When CaCu2GeSe4 in I-42m is calculated with HSE12s, the theoretical E_gap is 2.02 eV.
When SbSI (Pnma) is measured, the band gap is 1.89 eV (paraelectric orthorhombic Pnma, single crystal, 300 K, optical absorption spectroscopy). When paraelectric SbSI is calculated with HSE06+D3(BJ), the theoretical widest band gap in the vicinity of the Fermi level is 2.224 eV and the theoretical E_gap (HOMO-LUMO) is 2.224 eV.
We ran SevenNet-l3i5 (machine-learned potential) on the (010) surface of ErSeO3Cl in Pnma (10.4 Å film) and found that its γ_surf is 0.34 J/m².
When Pb substituting for Bi (site 2 of 2) in BaBiO3 in R3 (1 in 8) is calculated with r2SCAN+rVV10, the total spin magnetic moment of the cell is 1 μB and the maximum spin magnetic moment on a single atom is 0.102 μB.
We ran MEAM (force field) on MnCoFe3Ni3 in I4mm and found that its vt (polycrystal) is 2.792 km s⁻¹ and its Debye temperature ΘD from the average sound velocity is 413.6 K.
When LaRu2In2B in P4/mmm is calculated with r2SCAN meta-GGA, the electronic DOS in a window of about ±0.4 eV centered on the Fermi energy is 0.407 states/eV per atom.
When an Y_V center (site 1 of 3) in Ba5V5O14 in P-3m1 (1 of 5 replaced) is calculated with r2SCAN meta-GGA, the electronic DOS in a window of about ±0.4 eV centered on the Fermi energy is 0.218 states/eV per atom, the spin polarisation near the Fermi level is 99.65 %, the total spin magnetic moment of the cell is 5 μB and the maximum spin magnetic moment on a single atom is 1.621 μB.
We ran GGA-PBEsol on ordered Mg0.2Zn0.8Sc in P4/mmm and found that its C33 is 79.93 GPa, its C44 is 68.18 GPa, its Poisson's ratio (Voigt–Reuss–Hill average) is 0.272, its speed of sound (longitudinal, polycrystalline) is 5.236 km s⁻¹, its vt (polycrystal) is 2.932 km s⁻¹ and its Debye temperature ΘD from the average sound velocity is 364.3 K.
When a neutral V_As center (site 2 of 2) in Ga6P2As3Sb in Pmm2 (24 atoms per supercell, pure elements as reference) is calculated with GGA-PBEsol, the defect formation energy is 2.78 eV.
When Pt substituting for Sn in CoSn2 in I4/mcm (1 in 16) is calculated with r2SCAN meta-GGA, the electronic DOS in a window of about ±0.4 eV centered on the Fermi energy is 0.613 states/eV per atom.
When SrAs2SeS3 in P1 is calculated with HSE06 hybrid DFT, the theoretical E_gap is 2.14 eV.
When a Cd_In center in Mg7In2Ga2 in C2/m (1 of 6 replaced) is calculated with HSE06 hybrid DFT, the electronic DOS in a window of about ±0.4 eV centered on the Fermi energy is 0.309 states/eV per atom.
When substitutional vanadium on the manganese site in TiMnCu4In2 in P4/mmm (1 of 4 replaced) is calculated with GGA-PBEsol, the electronic DOS in a window of about ±0.4 eV centered on the Fermi energy is 0.473 states/eV per atom, the spin polarisation near the Fermi level is 16.78 %, the total spin magnetic moment of the cell is 13.84 μB and the maximum spin magnetic moment on a single atom is 3.719 μB.
We ran HISS on the Sr2TiPtO6 (100) surface in I4/m (11.0 Å thick film) and found that its IP is 7.17 eV.
We ran HSE06 hybrid DFT on the CoVO4 (100) surface in C2/m (16.6 Å thick film) and found that its theoretical E_gap is 2.96 eV.
When the CoAgCu4 (110) surface in P4mm (3.7 Å thick film) is calculated with HISS (remark: doubtful: it includes the strain energy of another functional's geometry), the γ_surf is 1.23 J/m².
We ran r2SCAN meta-GGA on Y2AgSe in Cmcm and found that its ΔEf is -1.20 eV atom⁻¹.
When a (10-10)-oriented film of IrPt2 (slab thickness ca. 12 Å, Miller indices {211} in the underlying cubic lattice, Ag substitution at the outermost Pt positions) is calculated with DFT-LDA, the electronic DOS in a window of about ±0.2 eV centered on the Fermi energy is 1.248 states/eV per atom.
When the Ba2MgSeO6 (110) surface in Fm-3m (5.6 Å thick film) is calculated with HSE06 hybrid DFT, the theoretical E_gap is 2.98 eV.
We ran GGA-PBEsol on Ga6Al2N5As3 in P1 (remark: doubtful: it relaxed to a cell whose proportions differ from the given one's by over 8%) and found that its electronic DOS in a window of about ±0.4 eV centered on the Fermi energy is 0.072 states/eV per atom.
When the Sc3NiZn2 (010) surface in Cmmm (13.7 Å thick film) is calculated with N12 (remark: doubtful), the electronic DOS in a window of about ±0.2 eV centered on the Fermi energy is 0.862 states/eV per atom.
When a neutral Rh-on-Hf antisite in Hf3Rh2Al3 in P-62m (24-atom cell) is calculated with GGA-PBEsol, the electronic DOS in a window of about ±0.4 eV centered on the Fermi energy is 0.540 states/eV per atom.
When ordered GaTe0.25Se0.75 in Pmn2_1 is calculated with r2SCAN+D3(BJ), the unit cell dimension a is 3.840 Å, the unit-cell parameter b is 16.53 Å and the c-axis lattice parameter is 6.633 Å.
When the (010) surface of Ag3BrI2 in Imm2 (6.7 Å film) is calculated with MVS, the IP is 6.29 eV.
When the ZrNi2Sn (110) surface in Fm-3m (6.6 Å thick film) is calculated with DFT-LDA, the γ_surf is 1.97 J/m².
We ran HSE06 hybrid DFT on an Au_Mg center in MgHg2Zn2Te5 in I-4m2 (1 of 5 replaced) and found that its theoretical widest band gap in the vicinity of the Fermi level is 1.012 eV and its theoretical E_gap (HOMO-LUMO) is 0.000 eV.
We ran GGA-PBEsol on Pb substituting for Sb in La6RhSb2 in P31m (1 in 6) and found that its electronic DOS in a window of about ±0.4 eV centered on the Fermi energy is 1.196 states/eV per atom.
We ran v2-sregTM on Ti4VAl2C3 in R-3m and found that its electronic DOS in a window of about ±0.4 eV centered on the Fermi energy is 0.367 states/eV per atom.
We ran TM on a Na_Ca center in ordered Sr0.8Ca0.2O in I4/m (1 of 4 replaced) (remark: doubtful: it includes the strain energy of another functional's geometry) and found that its energy of substitution is 4.25 eV.
When the NiNbO4 (100) surface in C2/m (11.4 Å thick film) is calculated with GGA-PBEsol (remark: doubtful), the γ_surf is 1.57 J/m².
When Bi substituting for Hf in CaLa2HfO6 in R3 (1 in 4) is calculated with AM05, the total spin magnetic moment of the cell is 0.995 μB and the maximum spin magnetic moment on a single atom is 0.168 μB.
When a neutral V_W center (next to 3 S and 3 Se) in TaW3S3Se5 in P3m1 (36 atoms per supercell, pure elements as reference) is calculated with MACE-MPA-0 (machine-learned potential) (remark: doubtful: it includes the strain energy of another functional's geometry), the defect formation energy is 3.59 eV.